Computed values

LAK predicts that orthorhombic dinickel silicide has a unit-cell parameter a of 5.039 Å, a b-axis lattice constant of 3.724 Å and a lattice constant c of 7.081 Å. Experimentally, it has a = 5.009 Å (powder, X-ray diffraction, on the paper's own axes). GGA-PBE predicts that CInZr2 MAX phase (P6_3/mmc) has a formation energy from the elements of -0.73 eV per atom. r2SCAN+D4 gives MnPS3 (C2/m) a theoretical energy gap of 1.91 eV. In the lab, MnPS3 (C2/m) shows an optical gap of 3.0 eV (monoclinic). HSEsol predicts that Zn3As2 (P42/nmc) has a unit-cell parameter a of 8.285 Å and a lattice constant c of 11.650 Å. In the lab, it shows a = 8.33, c = 11.78 Å. r2SCAN+D3 gives zinc-blende cuprous bromide a formation energy from the elements of -0.28 eV per atom. Experiment gives it a formation enthalpy of -25 kcal/mol (298 K). MS2 gives scheelite-type calcium molybdate (I4_1/a) an atomic volume of 13.0 Å³/atom. Experimentally, CaMoO4 (I41/a) has a volume of 12.98 Å³/atom (diffraction). BEEF-vdW gives PbFCl-type barium fluoride chloride an aggregate shear modulus of 17.6 GPa, a polycrystalline Young's modulus E of 45.4 GPa, an orientation-averaged Poisson's ratio of 0.293, a single-crystal elastic constant C11 of 62.9 GPa, a single-crystal elastic constant C12 of 19.2 GPa and a single-crystal elastic constant C13 of 27.9 GPa. When it is measured, the C11 is 71.9 GPa (sound velocities), the C12 is 28.2 GPa (sound velocities) and the C13 is 31.9 GPa (sound velocities). PBE+D3 gives hP12-tungsten diboride (P6_3/mmc) a formation energy from the elements of -0.38 eV per atom. PET-OMATPES (a learned potential that was trained on r2SCAN), at its own relaxed structure and not DFT's gives L21 AlNi2Ta a formation energy from the elements of -0.47 eV per atom. SCAN predicts that AsBrHg3S4 (P6_3mc) has a formation energy from the elements of -0.26 eV per atom. PBE+D3 predicts that Cs2W3O9(TeO3) (P63) has a theoretical energy gap of 2.85 eV. rev-vdW-DF2 predicts that intermetallic TmZn (Pm-3m) has an aggregate shear modulus of 34.8 GPa, a polycrystalline Young's modulus E of 89.4 GPa, an orientation-averaged Poisson's ratio of 0.285, a single-crystal elastic constant C11 of 98.0 GPa, a single-crystal elastic constant C12 of 55.0 GPa and a single-crystal elastic constant C13 of 55.0 GPa. When TmZn (Pm-3m) is measured, the shear modulus is 38.1 GPa (single crystal, 300 K, Hill average of measured single-crystal elastic constants), the Young's modulus is 97 GPa (single crystal, 300 K, Hill average of measured single-crystal elastic constants), the Poisson's ratio is 0.27 (single crystal, 300 K, Hill average of measured single-crystal elastic constants), the C11 is 103 GPa (300 K) and the C12 is 55.23 GPa (300 K).